Computed values

hybrid DFT (HSE06) gives Y3InO [Pm-3m, No. 221] (on the lattice of Y3AlO) an electronic DOS in a window of about ±0.2 eV centered on the Fermi energy of 0.391 states/eV per atom. hybrid DFT (HSE06) gives RuRh3 [I4/mmm] an enthalpy of formation of 0.03 eV per atom. SevenNet-0 (machine-learned potential) gives Cu2Sb-type manganese aluminum germanide (-1% uniaxial strain along [001]) a volume per atom of 15.0 Å³ per atom. In experiments on unstrained MnAlGe (P4/nmm), the volume is 15.15 Å³/atom (diffraction). DFT (LDA) predicts that AuInPd [R-3m, No. 166] (remark: doubtful: it includes the strain energy of another functional's geometry) has an enthalpy of formation of -0.18 eV per atom.